First-principles data

Calculations on monoclinic ScInGaAlN4 in Pm with DFT-PBEsol yield a density of 5.054 g/cm³, a mean distance to the nearest neighbour of 1.959 Å, a lattice constant a of 5.420 Å, a lattice constant b of 3.319 Å, a lattice constant c of 5.707 Å and a β of the conventional cell of 90.23 °. Calculations on a magnesium atom occupying a platinum lattice site (Mg(Pt)) in rhombohedral PtTe in R-3m (7.14% Mg doping) with DFT-HSE06 yield a density of states within about 0.4 eV of the Fermi level of 0.394 states/eV per atom. Calculations on YPd2Al3 in P6/mmm with DFT-HSE06 yield a density of states within about 0.4 eV of the Fermi level of 0.342 states/eV per atom. With DFT-r2SCAN, we obtain for tetragonal WMo4Si3(101) in I4/mcm (slab thickness = 4.4 Å) a work function of 4.51 eV. With DFT-r2SCAN, we obtain for a neutral vacant vanadium site (Va(V)) (next to 1 Ti and 13 V) in rhombohedral TiV7 in R-3m (32-atom host supercell, Ti-rich regime) a formation energy of 2.10 eV. Calculations on CdZn5S3Se3 in R3 with ωB97X yield a calculated widest gap near the Fermi level of 7.034 eV and a calculated gap between filled and empty levels of 7.034 eV. Calculations on hexagonal Nb4InC2Se(11-20) in P-6m2 (slab thickness = 4.8 Å) with DFT-r2SCAN yield a calculated band gap of 0.00 eV. With r2SCAN+D3(BJ)-ATM, we obtain for a neutral vacant calcium site (Va(Ca)) (12-fold site) in orthorhombic Ca3Pt2Rh2Ge4 in Immm (33 atoms per supercell) a density of states within about 0.4 eV of the Fermi level of 0.382 states/eV per atom. Calculations on rhombohedral La3Mn2Sb3O14 in R-3m with DFT-r2SCAN yield a formation energy of -2.57 eV per atom. Calculations on neutral interstitial hydrogen (H(i)) in tetragonal Pd12In3Sb in P4/mmm (32 atoms per supercell) with r2SCAN+SOC yield a density of states within about 0.4 eV of the Fermi level of 0.522 states/eV per atom. Calculations on a thin film exposing the (010) face of CaZrO3 (roughly 10 angstroms thick, using the ordered phase's crystallographic axes) with DFT-HSE06 yield a calculated band gap of 2.75 eV. Experiment gives CuC2N3 (Cmcm) a = 3.563, b = 6.111, c = 15.259 Å (293 K, powder X-ray diffraction, on the paper's own axes). Calculations on orthorhombic CuC2N3 in Cmcm with r2SCAN+D3(BJ) yield a lattice constant a of 3.391 Å, a lattice constant b of 5.821 Å and a lattice constant c of 15.62 Å. Calculations on rhombohedral Zr2GaC in R3m with vdW-DF3-opt1 yield a density of states within about 0.2 eV of the Fermi level of 0.399 states/eV per atom and a mean Fermi velocity of 4.200 10⁵ m/s. Calculations on a neutral sulfur-on-selenium antisite (S(Se)) (next to 3 Pb and 3 Sn) in rhombohedral Pb2Sn2SSe3 in R-3m (32-atom supercell, referenced to the pure elements) with rSCAN (remark: doubtful: it includes the strain energy of another functional's geometry) yield a formation energy of 0.01 eV. Calculations on rhombohedral W3P2N in R32 with WC yield a density of states within about 0.4 eV of the Fermi level of 0.536 states/eV per atom. Calculations on orthorhombic Nb2MoVS8 in Pmm2 with optB88-vdW yield a density of states within about 0.4 eV of the Fermi level of 0.518 states/eV per atom, a spin polarisation near the Fermi level of -10.07 % and a largest spin moment on one atom of 1.002 μB. Calculations on a two-dimensional (2D) nanosheet of monoclinic SnGeSe4 in P2/m (2 monolayers) with rev-vdW-DF2 yield a density of states within about 0.2 eV of the Fermi level of 0.212 states/eV per atom. With DFT-r2SCAN, we obtain for a neutral gallium-on-indium antisite (Ga(In)) (next to 4 Sb) in tetragonal In4GaAs2Sb3 in I-4m2 (30 atoms per supercell) a calculated gap between filled and empty levels of 0.000 eV. With r2SCAN+SOC, we obtain for the (100) surface of Pt7Ag4 in C2/m (8.9 Å film) (remark: doubtful: it includes the strain energy of another functional's geometry) a surface energy of 1.45 J/m². Calculations on hexagonal AlB2(11-20) in P6/mmm (slab thickness = 7.5 Å) with DFT-HSE06 yield a density of states within about 0.2 eV of the Fermi level of 0.146 states/eV per atom. With DFT-r2SCAN, we obtain for Bi substituting for Pb (site 2 of 5) in Pb5Sn2Se2Te5 in Cm (1 in 15) a substitution energy of 1.32 eV. Calculations on a thin film exposing the (001) face of ScTiIr (roughly 8 angstroms thick, using the ordered phase's crystallographic axes, outermost scandium atoms replaced by lanthanum) with HSEsol (remark: doubtful) yield a work function of 2.56 eV. With DFT-r2SCAN, we obtain for rhombohedral HfZrTi2N4 in R-3m a lattice constant a of 3.124 Å and a lattice constant c of 30.37 Å. With DFT (LDA), we obtain for the (11-20) surface of W2TiSiC4 in P3m1 (8.0 Å film) (remark: doubtful: it includes the strain energy of another functional's geometry) a surface energy of 2.35 J/m². Calculations on tetragonal LaNi4In6(001) in I-42m (slab thickness = 9.5 Å) with DFT-PBEsol yield a density of states within about 0.2 eV of the Fermi level of 0.706 states/eV per atom. Calculations on a germanium atom occupying a platinum lattice site (Ge(Pt)) (next to 11 Pt and 1 Ti) in tetragonal TiPt8 in I4/mmm (4.17% Ge doping) with DFT-r2SCAN yield a lattice constant a of 8.378 Å, a lattice constant c of 3.888 Å, a mean distance from the doped site to its 12 nearest neighbours of 2.778 Å and a change in volume per atom of 0.035 %. With DFT-r2SCAN, we obtain for monoclinic AgScO2 in C2/m a median energy of the optical transitions of 5.976 eV. Calculations on monoclinic Hg2As3Br(110) in C2/c (slab thickness = 12.1 Å) with HISS yield an ionization potential of 6.15 eV. With BEEF-vdW, we obtain for orthorhombic V5Cu(010) in Cmmm (slab thickness = 18.0 Å) a density of states within about 0.2 eV of the Fermi level of 1.439 states/eV per atom. With DFT-r2SCAN, we obtain for rhombohedral Ga3AlP3Sb in R3m a calculated gap between filled and empty levels of 0.170 eV. With DFT-HSE06, we obtain for a thin film exposing the (110) face of RhNiAl2 (roughly 12 angstroms thick) a calculated band gap of 0.00 eV. Calculations on orthorhombic TiV2C2 in Immm with DFT-HSE06 yield a density of states within about 0.4 eV of the Fermi level of 0.295 states/eV per atom.